UFe2Ge2 (space group I4/mmm) (+1% uniaxial deformation along [001]) was studied in DFT (LDA), where its net magnetic moment equals 0.13 μB per atom.

HfPdMn (space group I4mm) was studied in DFT-PBEsol (remark: not the ground state; without LO-TO splitting), where its highest zone-center phonon frequency equals 210 cm⁻¹.

Within HSE06+D3, Ca2SOCl2 (space group C2) is found to have a volume of 23.1 Å³ per atom.

C<sub>14</sub>H<sub>10</sub>Br<sub>2</sub> (space group No. 14) was studied in DD-RSH-CAM, where its computed band gap equals 6.22 eV.

Within DFT (r2SCAN), RbAgC<sub>2</sub>N<sub>2</sub> (space group No. 166) is found to have an onset of strong absorption (10 per μm) of 4.102 eV, a reflectance at 589 nm of 5.632 %, a refractive index at 589 nm of 1.622, an extinction coefficient at 589 nm of 0.000, a refractive index at 193 nm of 1.635 and an extinction coefficient at 193 nm of 0.374.

Within hybrid DFT (HSE06), Fe<sub>3</sub>CoSi<sub>4</sub> (space group No. 146) (+1.2% biaxial strain in the (0001) plane) is found to have a net magnetic moment of 0.61 μB per atom.

Within DFT (LDA), Bi2Ga2Te3S3 (space group Pm) (remark: doubtful: the gap is so narrow that the bands may be crossed or inverted) is found to have a computed smallest direct gap of 0.162 eV.

Within DFT (r2SCAN), Ga<sub>7</sub>P<sub>2</sub>As<sub>4</sub>Sb (space group No. 160) (remark: doubtful: the gap is so narrow that the bands may be inverted) is found to have a hole mass (harmonic mean over directions) of 0.155 m_e.

Within optPBE-vdW, Cd<sub>2</sub>InSbO<sub>6</sub> (space group No. 146) is found to have an elastic constant C13 of 89.39 GPa, an elastic constant C33 of 167.6 GPa, an elastic constant C44 of 56.91 GPa, a Poisson's ratio (Hill average) of 0.311, a longitudinal speed of sound in a polycrystal of 5.557 km/s and a transverse speed of sound in a polycrystal of 2.912 km/s.

Within hybrid DFT (HSE06), Ag<sub>3</sub>P<sub>11</sub> (space group No. 8) (-1.5% biaxial strain in the (001) plane) is found to have a computed band gap of 1.45 eV.

Sc2CI2 (space group P-3m1) was studied in r2SCAN+D3(BJ), where its elastic constant C33 equals 49.35 GPa, its elastic constant C44 equals 10.77 GPa and its Poisson's ratio (Hill average) equals 0.247.

Within r2SCAN+D3(BJ), HgO (space group No. 154) (remark: doubtful: two programs disagree under rev-vdW-DF2) is found to have a computed band gap of 1.40 eV. In the lab, HgO (montroydite, Pnma) shows a band gap of 1.9 eV.

Within rev-vdW-DF2, PtS<sub>2</sub> (space group No. 166) (at 6 GPa) is found to have a volume of 19.7 Å³ per atom. In the lab, PtS2 (P-3m1) at ambient pressure shows a volume of 18.26 Å³/atom (diffraction).

Within hybrid DFT (HSE06), GaVO<sub>4</sub> (space group No. 30) (remark: doubtful) is found to have a mean electron effective mass of 2.77 electron masses.

Co<sub>4</sub>Rh<sub>5</sub>Zn (space group No. 123) was studied in DFT (r2SCAN), where its density of states within about 0.2 eV of the Fermi level equals 0.783 states/eV per atom, its spin polarisation near the Fermi level equals -52.90 % and its largest spin moment on one atom equals 2.227 μB.

Within DFT-PBEsol, C<sub>4</sub>H<sub>7</sub>BrINTe<sub>2</sub> (space group No. 9) is found to have a mean electron effective mass of 1.91 electron masses.